Simulation summary

We ran DFT (PBE) on HfSiO<sub>4</sub> [F-43m] (ε<sub>biax</sub> = -2.25% in the (001) plane) (remark: without LO-TO splitting) and found that its highest Γ-point phonon frequency is 1071 cm^-1. Experimentally, unstrained HfSiO4 (I41/amd) has a highest zone-centre phonon of 1022 cm⁻¹ (powder, Raman spectroscopy).
We ran DFT (PBEsol) on HfZr5Au2Ag [Fmm2] (+1.5% biaxial strain in the (001) plane) and found that its DOS within ~0.2 eV of E<sub>F</sub> is 0.584 states/eV per atom, its energy relative to the unstrained structure is 2.271 meV per atom and its mean in-plane normal stress in the tension-positive convention is 1.366 GPa.
When LaBaLiTeO<sub>6</sub> [F-43m] (at 8 GPa) is calculated with PET-OMAD-S (machine-learned potential), the mean atomic volume is 12 A^3/atom.
When Hf<sub>2</sub>CaPbO<sub>6</sub> [P4/mmm] is calculated with r2SCAN meta-GGA (remark: doubtful), the harmonic mean of the directional hole effective masses is 1.879 m_e.
When Hg<sub>2</sub>SeTe [P3m1] is calculated with DFT (PBE), the volumetric mass density is 7.437 g/cm^3, the mean nearest-neighbour (NN) spacing is 2.759 Å, the lattice parameter a is 4.573 Å, the c is 7.494 Å and the mean bond length between the Hg site and its 4 nearest neighbours is 2.805 Å.
When BaTiS3 [R3m] is calculated with DFT (PBEsol), the incompressibility is 71 GPa. Experimentally, BaTiS3 (P63/mmc) has a bulk modulus of 55.4 GPa (powder, synchrotron XRD in a diamond anvil cell).
When Cd<sub>2</sub>SeTe [P-4m2] is calculated with DFT (PBE), the mean atomic volume is 33 A^3/atom.
When body-centered cubic Na is calculated with SevenNet-0 (machine-learned potential), the mean atomic volume is 37 A^3/atom. Experimentally, it has a volume of 37.98 Å³/atom (78 K, diffraction).
We ran AM05 on ZnBe<sub>3</sub>O<sub>3</sub>S [Pm] (remark: doubtful) and found that its lowest zone-center optical phonon frequency (negative if imaginary) is 88.00 cm^-1.
We ran DFT (PBEsol) on FePO<sub>4</sub> [Cmcm] (ferromagnetic) and found that its formation energy is -1.9 eV per atom. In the lab, FePO4 (phase not stated) shows a formation enthalpy of -299.6 kcal/mol (298 K).
When NbHf<sub>2</sub>FeO<sub>8</sub> [Cmm2] is calculated with r2SCAN meta-GGA, the mean atomic volume is 12 A^3/atom.
When α-GaLiO<sub>2</sub> [R-3m] (-1.5% uniaxial deformation along [0001]) is calculated with GW (G0W0 from PBE), the computed direct gap E<sub>g</sub>,dir is 6.291 eV. In the lab, unstrained GaLiO2 (orthorhombic, Pna21) shows a band gap of 5.6 eV.
When Hf<sub>3</sub>Si<sub>3</sub>N<sub>8</sub> [R3] is calculated with r2SCAN meta-GGA (remark: doubtful), the formation energy is -1.4 eV per atom.
When ZrSrO<sub>3</sub> [Pm-3m] (at 5 GPa) is calculated with r2SCAN meta-GGA, the computed direct gap E<sub>g</sub>,dir is 4.240 eV.
When a freestanding sheet of GeSSe is calculated with PET-OMAD-S (machine-learned potential), the formation energy is -0.2 eV per atom.
We ran SCAN on CrPtO<sub>2</sub> [C2/m] (remark: doubtful: it includes the strain energy of another functional's geometry) and found that its formation energy is -1.8 eV per atom.
When B2 RuSi is calculated with DFT (PBEsol), the longitudinal acoustic velocity (polycrystalline average) is 7.099 km s⁻¹, the isotropic aggregate V<sub>S</sub> is 3.703 km s⁻¹ and the elastic-constant Debye temperature T<sub>D</sub> is 534.0 K.
We ran PET-OMAD-S (machine-learned potential) on Nb<sub>2</sub>Se<sub>3</sub> [P2<sub>1</sub>/m] (+1.2% uniaxial deformation along [100]) and found that its energy relative to the unstrained structure is 0.777 meV per atom and its longitudinal stress in uniaxial tension (+) or compression (−) is 1.050 GPa.
When MoTe<sub>4</sub>Br [P-1] (at 1 GPa) is calculated with DFT-LDA (remark: doubtful), the average electron effective mass is 0.38 m_e.
We ran PBE0@PBE on AlIn<sub>3</sub>P<sub>4</sub> [P-43m] (ε<sub>biax</sub> = +2.4% in the (001) plane) and found that its computed direct gap E<sub>g</sub>,dir is 2.243 eV. In experiments on AlIn3P4 (alloy, P63mc), the band gap is 2.05 eV (nanostructure, 300 K, cathodoluminescence).
When Mg<sub>2</sub>OS [P-6m2] (at 10 GPa) is calculated with DFT (PBEsol), the lattice parameter a is 3.188 Å, the c is 5.624 Å, the volumetric mass density is 3.242 g/cm^3, the mean nearest-neighbour (NN) spacing is 2.274 Å and the mean bond length between the Mg site and its 6 nearest neighbours is 2.319 Å.
We ran DFT-LDA on Mo<sub>4</sub>S<sub>3</sub>Se<sub>4</sub>Te [Pm] (-1% uniaxial deformation along [010]) and found that its computed direct gap E<sub>g</sub>,dir is 1.064 eV.
When LaCaNaBr<sub>6</sub> [P312] is calculated with PET-MAD-S 1.6 (machine-learned potential), the mean atomic volume is 34 A^3/atom.
When orthorhombic MgGeN<sub>2</sub> [Pna2<sub>1</sub>] (+2% uniaxial deformation along [010]) is calculated with PET-OMat-S (machine-learned potential), the energy relative to the unstrained structure is 2.863 meV per atom and the longitudinal stress in uniaxial tension (+) or compression (−) is 3.707 GPa.